Simulation summary

Formula, Space group, System, Method, Remark, Result
CuBS2, I-42d, -, "strained cells' levels (r2SCAN, without spin-orbit coupling)", -, electron DP constant 3.3 eV
MnIrCl6, Fm-3m, -, r²SCAN, -, largest local moment 4.32 μB; saturation magnetization 0.32 T; Fermi-level spin polarization magnitude 100 %; energy of the lowest non-ferromagnetic order relative to the ferromagnetic state 4 meV per magnetic atom
SrNiSi, P-6m2, -, r²SCAN, -, calculated band-gap energy 0.00 eV
WZnAl2, I4/mmm, "wavelength: 633, thickness: 10", "r2SCAN, from the optical spectrum", -, intraband plasma energy ħω_p 2.33 eV
T2-MgAl2C2, P-3m1, -, an optimally tuned hybrid (PBE-based), -, "offset of the lowest direct gap above the band gap, calculated with the optimally tuned hybrid 1.32 eV; optimally tuned short-range exact-exchange fraction 19.8 %; spread of the Wannier function used for tuning 2.31 Å²"
Dy3GaO6, Cmc21, -, DD-RSH-CAM, 4f levels left out, calculated band-gap energy 6.70 eV
Ti2GaGe3, Amm2, -, r²SCAN, -, ρ 6.69 g/cc; decomposition energy (negative if stable) 4 meV per atom; cohesive energy per atom 4.43 eV/atom; density of states at the Fermi energy 0.31 per eV per atom
BaRh6B4, P6/mmm, -, r²SCAN, -, "bandwidth of hyperbolic dispersion 0.00 eV; CIE 1976 a,b chroma 9; L* colour parameter 76; redness (a*) 2; color coordinate b* 9; minimum ħω_p over polarizations 3.49 eV"
TiGaSi, Cmcm, -, GGA-PBEsol, -, formation energy per atom -0.58 eV/atom
AgGaGeSe4, I-4, -, r²SCAN, -, V/N 25.5 Å3/atom
Dy3Pt5Ga6, Immm, -, r²SCAN, -, compression modulus 137 GPa
CsHgTl4, Pmma, -, "r2SCAN, with independent particles", -, thin-film extinction coefficient (k) at λ = 193 nm 1.30; real part of the film's complex refractive index at 193 nm 0.69; thickness giving an optical density (OD) of 3 at a wavelength of 193 nm 89 nm
Nd3PS3, R3c, -, r²SCAN, -, formation energy per atom -2.21 eV/atom
BaCuV2O7, Pnma, -, r2SCAN+U, the magnetic order is undecided, total magnetic moment per atom 0.09 μ_B/atom
TaSe4, C2/c, -, r2SCAN+rVV10, -, total magnetic moment per atom 0.00 μ_B/atom
KDyS2, R-3m, -, r²SCAN, -, "κ_L along a at room temperature (BTE, r2SCAN) 5.66 W/(m K); r2SCAN lattice thermal conductivity κ_L in the b direction at room temperature from the phonon Boltzmann equation 5.66 W/(m K); c-axis lattice thermal conductivity at room temperature from the Boltzmann transport equation with r2SCAN 2.58 W/(m K); mean free path above which phonons carry half of the heat at room temperature (Boltzmann transport, r²SCAN) 24.6 nm; directionally averaged lattice thermal conductivity κ_l at room temperature for a monoisotopic composition (Peierls–Boltzmann equation, r2SCAN) 4.67 W/(m K); proportion of heat-carrying phonon scattering due to four-phonon interactions in an r2SCAN BTE calculation at room temperature 7.5 %"
Ag2GaBS4, I-4, "element: S, hole: whole", "r2SCAN, with a whole hole", -, first-inflection energy of the sulfur K absorption edge with a full 1s core hole 2471.8 eV; position of the lowest-energy peak in the sulfur K-edge X-ray absorption spectrum calculated with a full 1s core hole 2474.0 eV; absorption cross-section at the first S K-edge peak with a full core hole 0.150 Mb; S K-edge XANES main peak position with a full core hole 2474.0 eV
Rh7Pt2, C2/m, -, "r2SCAN, for the best-conducting or the mean polarisation", -, lowest plasmon energy for the electric field along the most conductive direction or averaged over directions 8.57 eV
Ca3Bi2O, Cmcm, pH: 7, "a Pourbaix diagram (r2SCAN+rVV10, with tabulated energies of ions and oxides)", -, "thermodynamic driving force for aqueous decomposition at pH 7 and a potential of 1.23 V 3.09 eV/atom; fraction of non-O, non-H atoms dissolved or released as gas at pH 7 and 1.23 V 60 %; volume ratio of oxygen-containing solid products to the parent phase at pH 7 and 1.23 V 0.5"
InAl2F9, P321, -, r²SCAN, -, total magnetic moment per atom 0.00 μ_B/atom
InSiS3, R-3, -, optB86b-vdW, -, exfoliation energy 21.2 meV/Å^2
Sc2ZrO5, Pnma, -, r²SCAN, -, formation energy per atom -3.68 eV/atom
LiBiSiO4, Pnma, "gap: HSE06, wavelength: 589, thickness: 500", "r2SCAN with spin-orbit coupling, by independent particles and with the shift to HSE06's gap, at long wavelengths", -, "zero-frequency IPA refractive index n(0) including spin–orbit interaction 2.01; static birefringence Δn (IPA, with SOC) 0.073"
antiperovskite Sr3PbO, Pm-3m, -, r²SCAN, -, "calculated smallest direct band-gap energy E_g,dir 0.06 eV"
BaPbTeO6, P312, (0001) surface plane, r²SCAN, perhaps lowered by a distortion, γ_surf 1.47 J/m²
ZnSc6S4, C2/m, -, r²SCAN, -, total magnetic moment per atom 0.00 μ_B/atom
LaGeSe3, P21/c, -, "derived from AMSET without the carriers' screening of phonons (r2SCAN's bands fitted to HSE06's, with spin-orbit coupling), and from the phonons' Boltzmann equation (r2SCAN+rVV10)", -, p-type zT_max at 900 K with κ_lat extrapolated from 300 K 0.423
Mg3Te2S, Cc, -, r2SCAN+rVV10, -, "κ_L along a at room temperature (BTE, r2SCAN) 7.56 W/(m K); r2SCAN lattice thermal conductivity κ_L in the b direction at room temperature from the phonon Boltzmann equation 6.36 W/(m K); c-axis lattice thermal conductivity at room temperature from the Boltzmann transport equation with r2SCAN 7.44 W/(m K); mean free path above which phonons carry half of the heat at room temperature (Boltzmann transport, r²SCAN) 127.7 nm; directionally averaged lattice thermal conductivity κ_l at room temperature for a monoisotopic composition (Peierls–Boltzmann equation, r2SCAN) 7.33 W/(m K); proportion of heat-carrying phonon scattering due to four-phonon interactions in an r2SCAN BTE calculation at room temperature 12.8 %"
AgHg2GaSe2S2, Cm, -, HSEsol, -, V/N 24.5 Å3/atom
La3SbSe2, C2/m, -, r²SCAN, -, "photon-energy span of the optically clear window above the lowest-lying plasmon mode 0.00 eV; bandwidth of hyperbolic dispersion 0.00 eV; CIE 1976 a,b chroma 6; L* colour parameter 58; redness (a*) -6; color coordinate b* 1"
Pu2Ir2Zn, Immm, -, r²SCAN, the magnetic order is undecided, largest local moment 4.65 μB; saturation magnetization 0.00 T; Fermi-level spin polarization magnitude 0.00 %; energy of the lowest non-ferromagnetic order relative to the ferromagnetic state -2 meV per magnetic atom
Ra5Ta4O15, P-3m1, -, r²SCAN, -, ρ 9.61 g/cc; decomposition energy (negative if stable) -37 meV per atom; cohesive energy per atom 6.63 eV/atom